CuGeAs2 in I-42d, tetragonal was studied in r²SCAN, where its shear modulus μ equals 20 GPa and its Young's modulus equals 54 GPa. Within r²SCAN, Re3Ge7 in Cmcm, orthorhombic is found to have a shear modulus μ of 109 GPa and a Young's modulus of 267 GPa. Within r²SCAN, In3AlN4 in Cm, monoclinic is found to have a shear modulus μ of 68 GPa and a Young's modulus of 177 GPa. Experimentally, CaCO3 (R-3c) has a shear modulus of 32 GPa (295 K, Voigt-Reuss-Hill average of measured elastic constants) and a Young's modulus of 84 GPa (calcite, polycrystal, quasi-isotropic average). Within r2SCAN+rVV10, calcite CaCO3 in R-3c is found to have a shear modulus μ of 34 GPa and a Young's modulus of 90 GPa.